DFT results

When A15 PtV3 is calculated with r²SCAN, the Im ε_inter at ħω = 0.5 eV is 114, the Im ε_inter at ħω = 0.75 eV is 72, the Im ε_inter at ħω = 1 eV is 52, the Im ε_inter at ħω = 1.25 eV is 51, the Im ε_inter at ħω = 1.5 eV is 53 and the Im ε_inter at ħω = 2 eV is 39. We ran r²SCAN+U on Sc2Cr2O7 in C2/m and found that its largest magnetic moment from the spin density integrated over an atomic sphere is 1.49 Bohr magnetons. When Na2NiC2O6 in R-3 is calculated with r²SCAN+U, the m*_DOS (electrons) is 5.4 m_0, the effective density of states in the conduction band at 300 K is 3.1e+20 per cm³, the CB1–CB2 separation within the CBM spin channel is 0.19 eV, the mh* is 4.5 m_0, the valence-band density-of-states effective mass is 5.1 m_0 and the effective DOS Nv (T = 300 K) is 2.9e+20 per cm³. We ran r²SCAN+U on MgV6O14(OH)2·2H2O in P1 and found that its formation energy per atom is -2.03 eV atom⁻¹. When ScPdZn in P-62m is calculated with r²SCAN, the lightness (L*) is 80, the a* value is 0.00, the colour coordinate b* is 9 and the chroma (C*ab) is 9. When yttrium hexaboride (YB6) in Pm-3m is calculated with r²SCAN, the single-crystal elastic constant C11 is 482 GPa, the single-crystal elastic constant C12 is 28.6 GPa and the single-crystal elastic constant C44 is 39.1 GPa. When Sn3Co2 in P6_3/mmc is calculated with r²SCAN, the Im ε_inter at ħω = 0.5 eV is 40, the Im ε_inter at ħω = 0.75 eV is 42, the Im ε_inter at ħω = 1 eV is 32, the Im ε_inter at ħω = 1.25 eV is 34, the Im ε_inter at ħω = 1.5 eV is 29 and the Im ε_inter at ħω = 2 eV is 21. When Zn6Pd5 in Immm is calculated with r²SCAN, the nearest-neighbour Pd–Zn distance is 2.57 Å. When Y4SiCSb in Cmcm is calculated with r²SCAN, the formation energy per atom is -0.82 eV atom⁻¹. When AlZnCu6Sr2 in C2/m is calculated with r²SCAN, the V/N is 19.0 Å³/atom. We ran r²SCAN+rVV10 on YbBiCl6 in C2 and found that its effective DOS Nv (T = 300 K) is 5.2e+20 per cm³ and its E(VB) − E(VB−1) in the spin channel of the valence-band maximum is 0.02 eV. We ran r²SCAN on Rh3Si2 in P-3m1 and found that its ωp is 5.42 eV, its root mean square (RMS) electron velocity on the Fermi surface is 8.25 ×10⁵ m/s, its resistivity–mean free path product (ρλ) is 14.4 ×10⁻¹⁶ Ω m², its smallest principal plasma frequency is 4.71 eV, its maximum plasma energy ħω_p is 5.75 eV and its resistivity scaling figure of merit ρλ for the best axis is 13.0 ×10⁻¹⁶ Ω m². When Al3Pt4Sr2Ge in P-4m2 is calculated with r²SCAN, the partial DOS of Sr 4d states at EF per eV and Sr atom is 0.42, the partial DOS of Pt 5d states at EF per eV and Pt atom is 0.28, the partial DOS of Al 3p states at EF per eV and Al atom is 0.38, the partial DOS of Ge 4s states at EF per eV and Ge atom is 0.031 and the partial DOS of Ge 4p states at EF per eV and Ge atom is 0.61. When AgPd8Y3 in R3m is calculated with r²SCAN, the Im ε_inter at ħω = 0.5 eV is 79, the Im ε_inter at ħω = 0.75 eV is 63, the Im ε_inter at ħω = 1 eV is 37, the Im ε_inter at ħω = 1.25 eV is 30, the Im ε_inter at ħω = 1.5 eV is 21 and the Im ε_inter at ħω = 2 eV is 22. When RhMnNbTi in P4mm is calculated with r²SCAN, the Im ε_inter at ħω = 0.5 eV is 65, the Im ε_inter at ħω = 0.75 eV is 47, the Im ε_inter at ħω = 1 eV is 55, the Im ε_inter at ħω = 1.25 eV is 47, the Im ε_inter at ħω = 1.5 eV is 33 and the Im ε_inter at ħω = 2 eV is 29. When NiMg5O6 in C2/m is calculated with r²SCAN+U, the incompressibility is 174 GPa. When AlGa2Ni9 in P4/mmm is calculated with r²SCAN, the net spin moment is 0.23 μB/atom. We ran r²SCAN on ZnPt9V2 in P4/mmm and found that its net spin moment is 0.00 μB/atom. When GaZnIr2 in P4/mmm is calculated with r²SCAN, the single-crystal elastic constant C11 is 398 GPa, the single-crystal elastic constant C12 is 150 GPa, the single-crystal elastic constant C13 is 182 GPa, the single-crystal elastic constant C33 is 367 GPa, the single-crystal elastic constant C44 is 122 GPa and the single-crystal elastic constant C66 is 89.9 GPa. When Rh6ZrGe3P in P-6m2 is calculated with r²SCAN, the EFG tensor eigenvalue Vzz for Zr is -3.82 ×10²¹ V/m², the EFG asymmetry parameter η at the Zr site is 0.00, the magnitude of the Zr quadrupole coupling constant is 16.2 MHz, the highest Zr NQR frequency is 4.87 MHz, the EFG tensor eigenvalue Vzz for Ge is 9.29 ×10²¹ V/m² and the EFG asymmetry parameter η at the Ge site is 0.63. We ran r²SCAN with spin–orbit coupling on V3Bi3Sr2O14 in P-1 and found that its energy separation of the spin-split valence bands is 0.00 meV, its valence-band linear Rashba/Dresselhaus spin-splitting coefficient is 0.00 eV Å, its conduction-electron spin splitting is 0.00 meV and its conduction-band spin-splitting constant α is 0.00 eV Å. We ran r²SCAN+rVV10 on PdRbCsI4 in Pmmm and found that its average atomic basin volume of cesium from Bader analysis is 38.9 Å3, its average atomic basin volume of rubidium from Bader analysis is 29.5 Å3, its average atomic basin volume of palladium from Bader analysis is 27.1 Å3 and its average atomic basin volume of iodine from Bader analysis is 50.4 Å3. We ran r²SCAN+rVV10 on BiHF10B2 in P2_1/m and found that its in-plane electron mass is 2.4 m_0, its m*_DOS (electrons) is 6.3 m_0, its effective density of states in the conduction band at 300 K is 4e+20 per cm³, its CB1–CB2 separation is 0.12 eV, its mh* is 5.7 m_0 and its hole effective mass parallel to the layers is 5.3 m_0. When the 121Sb Mössbauer spectrum of MnAu14Sb in Amm2 is calculated with r²SCAN, the δIS (Sb, rel. to InSb) is -2.22 mm/s, the eQV_zz(Sb) is 7.66 mm/s, the EFG tensor eigenvalue Vzz for Sb is -17.5 ×10²¹ V/m² and the EFG asymmetry parameter η at the Sb site is 0.05. When Ag3RbSe2 in C2/m is calculated with r²SCAN, the hole effective mass along the b axis is 0.27 m_0, the hole effective mass at 6 degrees from the direction perpendicular to the ab plane is 3.4 m_0 and the hole eff. mass (6° from a) is 5.9 m_0. When Al2Pd8Sb in Imm2 is calculated with r²SCAN, the Im ε_inter at ħω = 3 eV is 10 and the Im ε_inter at ħω = 5 eV is 5.7. We ran r²SCAN on AlZnAg2La4 in R-3m and found that its average atomic basin volume of lanthanum from Bader analysis is 25.5 Å3, its average atomic basin volume of silver from Bader analysis is 29.6 Å3, its average atomic basin volume of zinc from Bader analysis is 28.5 Å3 and its average atomic basin volume of aluminum from Bader analysis is 31.5 Å3. We ran r²SCAN on GaNi4Ge in Pmc2_1 and found that its formation energy per atom is -0.30 eV atom⁻¹. When thulium vanadate (TmVO4) in I4_1/a is calculated with r²SCAN, the formation energy per atom is -3.31 eV atom⁻¹. When MnSc2Se4 in C2/m is calculated with HSE, the calculated smallest direct gap is 1.69 eV. In experiments on Cu2ZnGeS4 (I-4), the refractive index is 2.65 (at 886 nm, variable-angle spectroscopic ellipsometry). We ran r²SCAN shifted to the HSE06 gap on kesterite Cu2ZnGeS4 in I-4 and found that its index of refraction at 589 nm for light polarized perpendicular to the c-axis is 3.11 and its refractive index along the c axis at 589 nm is 3.04. We ran r²SCAN on ZnPdTi in I4mm and found that its nearest-neighbour Pd–Zn distance is 2.67 Å and its nearest-neighbour Ti–Zn distance is 2.71 Å.